First-principles data

Ti4AuIn3 [P4/mmm]; DFT-PBEsol; volume: 18 Å³/atom
ordered Zr<sub>0.75</sub>Ti<sub>0.25</sub>Sb [P3m1, No. 156]; DFT-PBEsol; bulk modulus: 101 GPa
BaPbO2 [P4/mmm]; HISS; volume: 19 Å³/atom
TaRu<sub>2</sub> [P6<sub>4</sub>22, No. 181], at 6 GPa; DFT-r2SCAN; lattice constant a: 4.790 Å; lattice constant c: 6.773 Å; density: 14.18 g/cm³; mean distance to the nearest neighbour: 2.636 Å; shortest distance from Ta to its first shell of neighbours: 2.636 Å; longest distance from Ta to its first shell of neighbours: 2.787 Å
silica [P1, No. 1], +1% uniaxial strain along [100]; PET-OMat-S+D3(BJ) (machine-learned potential); volume: 17 Å³/atom; vs lab value: unstrained SiO2 (P1): volume 14.74 Å³/atom (diffraction)
SbBSe [R-3m, No. 166]; DFT-r2SCAN; density of states within about 0.2 eV of the Fermi level: 0.126 states/eV per atom
C6N4 [P21/c]; r2SCAN+D3(BJ) (remark: doubtful); hole mass (harmonic mean over directions): 2.026 m_e
NaGaAsH [P6<sub>3</sub>mc, No. 186], on the lattice of NaGaPH; DSH; theoretical band gap: 2.5 eV
Pt<sub>3</sub>In [I4/mmm, No. 139]; PET-OMat-S (machine-learned potential); volume: 17 Å³/atom; vs lab value: Pt3In (Pm-3m): volume 15.86 Å³/atom (diffraction)
sodium hydrogen selenide [Ama2, No. 40]; HSE06+D3(BJ) (remark: doubtful); hole mass (harmonic mean over directions): 1.048 m_e
LiTiPO [Pmma]; PET-OMat-S (machine-learned potential); shear modulus (Hill average): 28.10 GPa; Young's modulus (Hill average): 73.86 GPa; highest zone-centre vibration of the computed cell: 584.3 cm⁻¹; Poisson's ratio (Hill average): 0.314; longitudinal speed of sound in a polycrystal: 6.005 km/s; transverse speed of sound in a polycrystal: 3.127 km/s
Cs<sub>2</sub>H<sub>2</sub>SSe [P-1, No. 2], P-1 order with 100% unlike pairs; PET-OMAD-S (machine-learned potential); volume: 31 Å³/atom